Calculated properties

According to HSE12, Ra2SrSeS2 (space group C2/c) (remark: doubtful: it includes the strain energy of another functional's geometry) has an energy of mixing from Ra2SrS3 and Ra2SrSe3 in the Immm structure of 6.080 meV/atom. According to DFT (PBEsol), La2Pt4ZnAg3 (space group C222) (+2% biaxial strain in the (100) plane, other dimensions held) has a lowest optical phonon at the zone centre (negative if imaginary) of 38.17 cm⁻¹. At the DFT (PBEsol) level, β-Ga2O3 (uniaxial strain ε = -2.4% along [100]) (remark: without LO-TO splitting) shows a highest zone-center phonon of 734 cm⁻¹. Experiment gives unstrained Ga2O3 (monoclinic beta, C2/m) a highest zone-centre phonon of 766.7 cm⁻¹ (single crystal, 300 K, Raman scattering). According to r2SCAN meta-GGA, Zn2HgCdS4 (space group P-42m) has a formation energy of -0.7 eV per atom.